r²SCAN predicts that a thin film exposing the (110) face of Ti2MoMn3 (thickness ≈ 8 Å, Re substituted for the outermost Mn) has a vacuum work function of 4.99 eV. GGA-PBEsol predicts that a neutral Ti vacancy in Ta2TiO6 (space group P42/mnm) (36-atom cell, from the pure elements) (remark: doubtful) has an E_form of 1.96 eV. vdW-DF3-opt1 gives substitutional gallium on the zinc site (next to 3 In and 6 La) in LaZnIn (space group P31m) (1 in every 9 substituted) (remark: doubtful: it includes the strain energy of another functional's geometry) a substitution energy of -0.50 eV. LDA predicts that the (10-10) surface of Ti2Al (space group P-62m) (8.7 Å film) (remark: doubtful: it includes the strain energy of another functional's geometry) has a surface energy γ of 2.03 J m-2. SCAN+rVV10 predicts that neutral silicon on the boron site in T2-Ta5B2Si (space group I4/mcm) (32-atom simulation cell, with respect to the elemental phases) (remark: doubtful: it includes the strain energy of another functional's geometry) has an E_form of 0.34 eV. HSE gives RuPd5GeSi2 (space group Amm2) a computed E_gap of 0.00 eV. GGA-PBEsol predicts that a neutral Ga vacancy (site 6 of 7) in Ga7P4As3 (space group Cm) (42-atom cell) (remark: doubtful: the moment doesn't fit the electron count, so bands are partly filled on this k-mesh) has a net spin magnetisation per cell of 0.609 μ_B and a maximum local spin moment of 0.120 μ_B. HSE06+D3 gives an atomically thin sheet of MoSSe (space group R3m) (thickness of 4 layers) an average nearest-neighbor distance ⟨d_NN⟩ of 2.427 Å, a separation of the outermost nuclei along the surface normal of 22.26 Å and an average spacing between adjacent layers of 6.333 Å. r²SCAN+SOC predicts that a neutral titanium-site vacancy (7-fold site) in Ti5Te8 (space group C2/m) (26-atom simulation cell) has a density of states N(E) averaged over approximately E_F ± 0.4 eV of 0.625 states/eV per atom. r²SCAN-L predicts that the (0001) face of SnNi2Se3 (space group P-3m1) (15.2 Å thick layer) has a density of states N(E) averaged over approximately E_F ± 0.2 eV of 0.589 states/eV per atom. HSE predicts that the (11-20) face of CaAuAs (space group P6_3mc) (11.0 Å thick layer) has a computed E_gap of 1.09 eV. GAM gives an atomically thin sheet of In4TeSe2S a computed E_gap of 1.58 eV. mBEEF gives a thin film exposing the (010) face of BeZnTe2 (~8 Å thick ({11-20} of the parent hexagonal lattice), outermost Te replaced by Se) an E_vac − E_CBM of 3.17 eV. HSE gives the (11-20) face of Pb2CdSeTe2 (space group P3m1) (4.4 Å thick layer) an E_vac − E_CBM of 3.57 eV. HSE predicts that the (010) face of Ca4AuSnN2 (space group Amm2) (5.2 Å thick layer) has a computed E_gap of 0.00 eV. PBEsol+DMFT gives substitutional copper on the manganese site (next to 7 Al and 5 Mn) in gamma2-Mn5Al8 (space group R3m) (1 in every 10 substituted) a largest screened d-shell local moment in the paramagnetic phase of 2.481 μ_B and a maximum equal-time d-shell moment of 2.941 μ_B. PBEsol+D3(BJ) gives MgBe7C4 (space group P-43m) a computed E_gap of 0.88 eV. HSE predicts that the (10-11) face of AlB2-type MgB2 (space group P6/mmm) (8.5 Å thick layer) has a computed E_gap of 0.00 eV. In experiments on bulk MgB2 (P6/mmm), the band gap is 0 eV (a metal, no gap). r²SCAN predicts that La2Pd3Si3 (space group Pmmn) has an a of 4.275 Å, a unit-cell edge length b of 4.282 Å and a c-axis length of 17.31 Å. HISS gives Mg3Zn2In (space group P4/mmm) a density of states N(E) averaged over approximately E_F ± 0.2 eV of 0.288 states/eV per atom. GGA-PBEsol gives the (100) face of WMo10 (space group C2/m) (14.3 Å thick layer) a vacuum work function of 4.40 eV. PET-OMAD-S (machine-learned potential) gives Hf3ZrAl2 (space group P-3m1) a volume of 19.5 Å3/atom. r²SCAN+SOC predicts that substitutional arsenic on the tellurium site (next to 5 Pb and 1 Sn) in Pb3Sn2HgTe6 (space group Pm) (1 in every 12 substituted) (remark: doubtful: it includes the strain energy of another functional's geometry) has a substitution energy of 0.94 eV. PET-MAD-S 1.6 (machine-learned potential) predicts that Ta2Mo4BC3 (space group Amm2) has a bulk modulus B_0 of 280 GPa. GGA-PBEsol predicts that substitutional vanadium on the uranium site in Ba2UZnO6 (space group Fm-3m) (1 in every 4 substituted) has an a of 8.245 Å, a ⟨d_NN⟩ (dopant site, 6-fold coordination) of 1.899 Å and an atomic volume change ΔΩ/Ω_0 of -3.604 %. r²SCAN predicts that NbWTi2C4 (space group C2/m) has an a of 5.348 Å, a unit-cell edge length b of 3.090 Å, a c-axis length of 10.29 Å, a density ρ of 8.334 g cm⁻³, an average nearest-neighbor distance ⟨d_NN⟩ of 2.179 Å and a mean bond length at the Nb site for 6-fold coordination of 2.217 Å. r²SCAN+rVV10 predicts that Au4Ag5InSn2 (space group P3m1) has a density of states N(E) averaged over approximately E_F ± 0.4 eV of 0.288 states/eV per atom. MACE-MPA-0 (machine-learned potential) gives the (110) face of PdAuIn2 (space group Fm-3m) (4.7 Å thick layer) a surface energy γ of 0.45 J m-2. HSE gives InAlTe3 (space group Cc) a conduction-band effective mass of 0.26 m_0. HSE gives RhNiP (space group P4/nmm) a density of states N(E) averaged over approximately E_F ± 0.2 eV of 0.088 states/eV per atom. r²SCAN+rVV10 predicts that the (100) surface of La2GeS5 (space group Pbam) (3.9 Å film) has an E_vac − E_CBM of 5.16 eV. optB88-vdW predicts that Ti3Sn (space group Pm-3m) has a density of states N(E) averaged over approximately E_F ± 0.4 eV of 1.537 states/eV per atom.